DFT results

With PET-MAD-S 1.6+D3(BJ) (machine-learned potential), we obtain for Hf2S4Se2Zr (P3m1) (+1% biaxial strain in the (0001) plane) a volume of 23.7 Å³ per atom. Calculations on AsClMg2 (R3m) (+2.25% uniaxial strain along [0001]) with DFT (PBE) yield a volume of 27.8 Å³ per atom. With PET-MAD-S 1.6 (machine-learned potential), we obtain for CaPPb2Sb (P3m1) a volume of 31.1 Å³ per atom. Calculations on BaCaGe2O6 (P4/mmm) with DFT (PBEsol) yield a volume of 11.3 Å³ per atom. With PET-OMat-S (machine-learned potential), we obtain for cubic boron monophosphide (-4.5% uniaxial strain along [111]) a volume of 11.3 Å³ per atom. When unstrained BP (F-43m) is measured, the volume is 11.77 Å³/atom (diffraction). Calculations on Hf2Zr2TiN5 (R-3m) with SCAN yield a volume of 11.3 Å³ per atom. Calculations on alpha-quartz silicon(IV) oxide (P3221) (-0.5% biaxial strain in the (0001) plane) with Vashishta (force field) yield a volume of 12.5 Å³ per atom. Experimentally, unstrained SiO2 (P3121) has a volume of 12.56 Å³/atom (diffraction). Calculations on ordered W0.5Mo0.5 (Cmmm) (-3% biaxial strain in the (100) plane) with MACE-MPA-0 (machine-learned potential) yield a volume of 15.3 Å³ per atom. Calculations on Hg2La (P6/mmm) with DFT (PBEsol) yield a volume of 25.3 Å³ per atom. In the lab, it shows a volume of 25.83 Å³/atom (diffraction). With DFT (PBE), we obtain for Ga5PAs4 (R3m) (-1% biaxial strain in the (0001) plane) a volume of 22.8 Å³ per atom. Calculations on Pt4GeSi3 (Pm) (-1% uniaxial strain along [010]) with MACE-MPA-0 (machine-learned potential) yield a volume of 15.5 Å³ per atom. With rev-vdW-DF2, we obtain for FeNbSe4 (P2/m) (at 3 GPa) a volume of 19.0 Å³ per atom. Calculations on KLaO6Zr2 (P4/mmm) with SevenNet-0 (machine-learned potential) yield a volume of 14.6 Å³ per atom. Calculations on MoO6Se (Cmmm) with PET-MAD-S 1.6 (machine-learned potential) yield a volume of 13.2 Å³ per atom. Calculations on ordered Al0.5Ga0.5Sb (P3m1) with PET-OMat-S (machine-learned potential) yield a volume of 30.1 Å³ per atom. With DFT (PBE), we obtain for Cu12Sn2SiGe (Fmm2) (-2% biaxial strain in the (010) plane) a volume of 13.5 Å³ per atom. With DFT (PBEsol), we obtain for ordered W0.25Mo0.75 (C2/m) (-0.5% biaxial strain in the (010) plane) a volume of 15.4 Å³ per atom. With vdW-DF-C09, we obtain for CuAu-I ordered InGaAs2 (P-4m2) (+1.5% biaxial strain in the (001) plane) a volume of 26.4 Å³ per atom. With PBE+U, we obtain for Cs2Li3MnO4 (Ibam) a volume of 15.7 Å³ per atom. Calculations on La2YLuO6 (P3m1) (+1% uniaxial strain along [0001]) with DFT (PBE) yield a volume of 15.1 Å³ per atom. With DFT (PBEsol), we obtain for CoNi2Sn6 (I4/mmm) (-2.4% biaxial strain in the (001) plane) a volume of 19.0 Å³ per atom. Calculations on ordered Hg0.5Zn0.5Te (P3m1) with PET-MAD-S 1.6 (machine-learned potential) yield a volume of 31.9 Å³ per atom. With DFT (PBEsol), we obtain for ordered Sn0.5Ge2.5V2 (I-4) a volume of 17.7 Å³ per atom. With r2SCAN+rVV10, we obtain for C2Ge2PbSi3 (P3m1) a volume of 16.4 Å³ per atom. With EAM (force field), we obtain for ordered W0.75Mo0.25 (P2/m) (+0.75% uniaxial strain along [100]) a volume of 15.9 Å³ per atom. With DFT (PBEsol), we obtain for NaMgAs (P4/nmm) (-1.5% biaxial strain in the (001) plane) a volume of 22.3 Å³ per atom. When unstrained NaMgAs (P4/nmm) is measured, the volume is 23.26 Å³/atom (diffraction). With PET-MAD-S 1.6 (machine-learned potential), we obtain for Sb (Fm-3m) a volume of 27.1 Å³ per atom. Experimentally, Sb (Fm-3m) has a volume of 24.49 Å³/atom (diffraction). With DFT (LDA), we obtain for AuCu3O8 (Amm2) (remark: doubtful: it relaxed to a cell whose proportions differ from the given one's by over 8%) a volume of 9.6 Å³ per atom. Calculations on ordered Ga0.6Al0.4Sb (R3m) with DFT (PBEsol) yield a volume of 28.9 Å³ per atom. With DFT (PBEsol), we obtain for AlInMn (Fmmm) (-2.4% biaxial strain in the (010) plane) a volume of 17.0 Å³ per atom. With MACE-MPA-0 (machine-learned potential), we obtain for L12-ordered Fe3Pt (at 12 GPa) a volume of 12.3 Å³ per atom. As measured, Fe3Pt (Pm-3m) at ambient pressure has a volume of 14.49 Å³/atom (diffraction). With DFT (PBE), we obtain for FeTaO4 (P21/c) a volume of 11.4 Å³ per atom.